CuCrO<sub>4</sub> in #63, -0.8% uniaxial strain along [100] | HSE06 hybrid DFT | magnetization M 0.17 Bohr magnetons per atom
SrFe2Se6 in P-31m, at 1.5 GPa | r2SCAN meta-GGA (remark: doubtful: it relaxed to a cell whose proportions differ from the given one's by over 8%) | magnetization M 0.53 Bohr magnetons per atom
C16H10ZnN4O2 in P-1, +2.4% uniaxial strain along [100] | RS-DDH | computed direct gap E<sub>g</sub>,dir 4.681 eV
PbGe<sub>2</sub>Cl<sub>6</sub> in #12, -1% uniaxial strain along [100] | HSE06 hybrid DFT | computed E<sub>gap</sub> 3.68 eV
21R-SiC in #160, at 6 GPa | r2SCAN meta-GGA | a-axis length 3.052 Å | unit-cell edge length c 52.41 Å | ρ 3.307 g/cm³ | average distance from each atom to its closest neighbor 1.869 Å | minimum first-shell coordination distance d<sub>min</sub> of C 1.868 Å | longest center-to-vertex distance in the C coordination polyhedron 1.877 Å [lab value: SiC (21R, R3m) at ambient pressure: a = 3.08, c = 52.89 Å; SiC (moissanite (hexagonal), P63mc) at ambient pressure: density = 3.2 g/cm³]
L12 LuGa<sub>3</sub>, on the lattice of UGa3 | r2SCAN-L | electronic DOS in a window of about ±0.4 eV centered on the Fermi energy 0.394 states/eV per atom
GeH<sub>2</sub>Br<sub>2</sub> in #12 | DFT-LDA (remark: doubtful: it relaxed to a cell whose proportions differ from the given one's by over 8%) | hole effective mass (harmonic mean over directions) 1.492 m_0
RuO2 in P42/mnm | DFT (PBEsol) | atomic volume 10.3 Å³ per atom [lab value: volume = 10.46 Å³/atom (diffraction)]
Ta<sub>6</sub>HfRu in #139 | r2SCAN meta-GGA | ρ 16.01 g/cm³ | average distance from each atom to its closest neighbor 2.824 Å | a-axis length 4.665 Å | unit-cell edge length c 13.01 Å | mean Hf-site bond distance (CN = 8) 2.835 Å
YNiCu in Pmma | DFT-LDA | electronic DOS in a window of about ±0.2 eV centered on the Fermi energy 0.631 states/eV per atom
ZrRuFeAl in #216 | r2SCAN+SOC | electronic DOS in a window of about ±0.2 eV centered on the Fermi energy 0.895 states/eV per atom | maximum atom-resolved spin moment 1.121 μ_B | magnitude of the largest atomic orbital magnetic moment 0.056 μ_B
alpha-quartz GeO<sub>2</sub>, -1% uniaxial strain along [0001] | r2SCAN meta-GGA | atomic volume 13.5 Å³ per atom [lab value: unstrained GeO2 (P3221): volume = 13.53 Å³/atom (diffraction)]